Q: What does GGA-PBEsol give for CdZn2Se3 (P3m1)?
A: The frequency of the lowest Γ-point optical mode (negative values denote imaginary frequencies) is 25.63 cm-1, the lattice thermal conductivity at 300 K, averaged over x, y and z is 5.314 W m⁻¹ K⁻¹, the lattice contribution to the thermal conductivity normal to the c axis at 300 K is 5.819 W m⁻¹ K⁻¹ and the direction-averaged lattice contribution to the thermal conductivity at 300 K with every element isotopically pure is 5.460 W m⁻¹ K⁻¹.

Q: What does GGA-PBEsol give for MgBeHg2S4 (I-42m) (remark: without LO-TO splitting)?
A: The top zone-centre optical mode is 500 cm-1.

Q: What does HSE06 give for VWSe2Te2 (P-6m2) (remark: doubtful: it includes the strain energy of another functional's geometry)?
A: The formation energy is -0.47 eV per atom.

Q: What does GGA-PBEsol give for MoTaAlC (P63mc)?
A: The C33 is 334.7 GPa, the C44 is 157.6 GPa, the ν_VRH is 0.234, the isotropic aggregate VP is 6.269 km s⁻¹, the shear sound speed (polycrystalline) is 3.692 km s⁻¹ and the Debye temperature from elastic constants is 510.4 K.

Task: estimate the optB86b-vdW result for SrAgGaGe2 (I-4m2).
Answer: DOS near EF (about ±0.2 eV) 0.304 states/eV per atom

Task: estimate the HSE06+D3 result for CO2 (P42/mnm) (at 6 GPa) (remark: without LO-TO splitting).
Answer: top zone-centre optical mode 2447 cm-1
Experimentally, CO2 (alpha-CO2 (cubic), Pa-3) has a highest zone-centre phonon of 2344 cm⁻¹ (film, 65 K, infrared transmission spectroscopy).

Q: What does r2SCAN+D4 give for Zn2CdTeO6 (R3)?
A: The average electron effective mass is 0.25 m₀.

Task: estimate the GGA-PBEsol result for Nb3VSi2C2 (P3m1) (on the lattice of Nb3VGa2C2).
Answer: DOS near EF (about ±0.2 eV) 0.563 states/eV per atom

Q: What does HSE06 give for Ta2CrIr (P4/mmm) (remark: without LO-TO splitting)?
A: The top zone-centre optical mode is 298 cm-1.

Task: estimate the r²SCAN result for β-BeO (at 10 GPa).
Answer: volume change -4.350 %

Q: What does HSE12 give for Pb3CdSe4 (C2/m)?
A: The calculated band gap is 1.37 eV.

Q: What does PET-OMat-S (machine-learned potential) give for ordered LuTa0.5Nb0.5Se4 (C2)?
A: The cell volume per atom is 24.5 Å³/atom.